Calculated properties

## cubic PtSiC (F-43m)
DFT-PBEsol results
heat of formation: 0.88 eV atom⁻¹

## tetragonal SrAg2Si2 (I4/mmm), +2% biaxial strain in the (001) plane
PET-MAD-S 1.6 (machine-learned potential) results
remark: without LO-TO splitting
highest Γ-point phonon frequency: 406 cm⁻¹

## PdNiGeSi (Pm)
MACE-MPA-0 (machine-learned potential) results
volume per atom: 14.2 Å³/atom

## orthorhombic CuInSTe (I212121)
PET-OMat-S (machine-learned potential) results
volume per atom: 26.2 Å³/atom

## MnBiSbTe4, ultrathin sheet
DFT-PBE results
E_vac − E_VBM: 4.57 eV

## LuSi2TaO8 (I-4), +2.4% biaxial strain in the (001) plane
MACE-MPA-0+D3(BJ) (machine-learned potential) results
strain energy: 15.48 meV per atom
average in-plane stress (tensile positive): 10.20 GPa

## CdI2-type HfSe2
HSEsol results
calculated band gap Eg: 0.85 eV
experiment: band gap = 1.1 eV

## orthorhombic AlTaO4 (Cmc21), +1.5% uniaxial strain along [001]
PBEsol0 results
calculated band gap Eg: 5.73 eV

## zinc-blende SiGe (F-43m)
DFT-PBEsol results
longitudinal wave speed cL in a polycrystal: 6.327 km s⁻¹
isotropic aggregate VS: 3.815 km s⁻¹
Debye temperature derived from elastic moduli: 453.6 K

## orthorhombic PtNiSi2 (Pmc21), +2.4% biaxial strain in the (010) plane
SCAN results
calculated band gap Eg: 0.00 eV

## ordered ZrS0.5Se1.5, ultrathin sheet
rev-vdW-DF2 results
hole effective mass (harmonic mean over directions): 0.200 m0

## orthorhombic YAlO3 (Imma), -1% biaxial strain in the (001) plane
DFT-PBE results
hole effective mass (harmonic mean over directions): 0.978 m0

## cubic NbCo2 (Fd-3m), on the lattice of MoCo2
SevenNet-0 (machine-learned potential) results
lowest optical phonon frequency at Γ (imaginary shown as negative): 76.14 cm⁻¹

## orthorhombic ordered InTe0.5S0.5 (Ima2), -1% uniaxial strain along [100]
DFT-PBEsol results
strain energy: 0.586 meV per atom
uniaxial stress σ (positive in tension): -0.652 GPa

## trigonal ordered MoVS3.5Te0.5 (P3m1), +2% biaxial strain in the (0001) plane, other dimensions held
PBE+D3(BJ) results
mean nearest-neighbour distance: 2.417 Å
shortest Mo–neighbor distance in the first coordination shell: 2.391 Å
d_max from Mo to its first coordination shell: 2.424 Å

## Ga2Al2AsSb3 (R3m)
DFT-PBEsol results
bulk elastic modulus: 56 GPa

## monoclinic GaAl2N2P (P21), on the lattice of GaAl2N2As
DFT-PBE results
hole effective mass (harmonic mean over directions): 0.455 m0

## rock-salt ZnO (Fm-3m)
revPBE results
polycrystalline shear modulus in the Voigt-Reuss-Hill approximation: 60.79 GPa
E_Hill: 161.6 GPa
elastic stiffness coefficient c11: 209.9 GPa
elastic stiffness coefficient c12: 131.0 GPa
elastic stiffness coefficient c44: 81.26 GPa
experiment: ZnO (P63mc): shear modulus = 44.2 GPa, Young's modulus = 122 GPa (single crystal)

## orthorhombic LaAu (Cmcm), +0.5% biaxial strain in the (001) plane
PET-OMat-S (machine-learned potential) results
volume per atom: 28.1 Å³/atom

## rhombohedral LuTaO4 (R-3m)
DFT-r2SCAN results
volume per atom: 11.0 Å³/atom
experiment: LuTaO4 (P2/c): volume = 11.92 Å³/atom (diffraction)

## trigonal ordered W0.5Mo0.5S1.5Se0.5 (P3m1)
DFT-HSE06 results
calculated min. direct gap: 1.324 eV

## ZrMoN2 (P-3m1)
DFT-PBE results
DOS within ~0.2 eV of EF: 0.333 states/eV per atom
⟨vF⟩: 3.487 10⁵ m/s

## orthorhombic GaBNSb (Pmm2)
vdW-DF-C09 results
heat of formation: 0.09 eV atom⁻¹

## tetragonal LaOF (P4/nmm)
DFT-r2SCAN results
calculated min. direct gap: 5.035 eV